First-principles data

Within LDA, Fe3 Ge8 Mn1 (C222, no. 21) (+1% uniaxial strain along [010]) is found to have a volume of 13.5 Å³/atom.

Cu2 Mn1 O8 V2 (P1̄, no. 2) was studied in PBE+U, where its volume equals 14.2 Å³/atom.

Ge1 O8 Si3 (P1, no. 1) was studied in GGA-PBEsol, where its volume equals 17.6 Å³/atom.

Cu1 Mn4 O8 (R3̄m, no. 166) was studied in PET-OMat-S (machine-learned potential), where its volume equals 11.7 Å³/atom.

Co6 Ge6 Hf1 (P6/mmm, no. 191) (+1% uniaxial strain along [11-20]) was studied in PET-OMat-S (machine-learned potential), where its volume equals 13.3 Å³/atom.

PbGe (F-43m) was studied in RPBE, where its volume equals 35.6 Å³/atom.

Al1 Hf3 Si3 V1 (Pm, no. 6) (+1.2% uniaxial strain along [010]) was studied in PET-OMat-S (machine-learned potential), where its volume equals 16.7 Å³/atom.

Ge2 Si1 (Imm2, no. 44) (at 4 GPa) was studied in GGA-PBE, where its volume equals 21.6 Å³/atom.

Within GGA-PBEsol, Ge2 Pb1 Si1 (P4̄m2, no. 115) (+0.5% uniaxial strain along [110]) is found to have a volume of 25.9 Å³/atom.

Within r²SCAN, Ta2NbCN2 (Pm) (+1.5% uniaxial strain along [010]) is found to have a volume of 11.8 Å³/atom.

Within EAM (force field), Fe3CoPt3Ni5 (Pmm2) is found to have a volume of 11.7 Å³/atom.

Within MACE-MPA-0 (machine-learned potential), Co3 Fe1 (P4/mmm, no. 123) (remark: doubtful: it relaxed to a cell whose proportions differ from the given one's by over 8%) is found to have a volume of 11.4 Å³/atom.

Within MACE-MPA-0+D3(BJ) (machine-learned potential), O5 Sb1 Ta1 (Amm2, no. 38) is found to have a volume of 14.1 Å³/atom.

ω-Zr (P6/mmm) was studied in GGA-PBE, where its volume equals 23.1 Å³/atom. As measured, Zr (Im-3m) has a volume of 23.72 Å³/atom (diffraction).

Within LDA, Pb2SeTe (R-3m) is found to have a volume of 30.5 Å³/atom.

Within SevenNet-0 (machine-learned potential), Ge5C3 (P3m1) (at 12 GPa) is found to have a volume of 12.6 Å³/atom.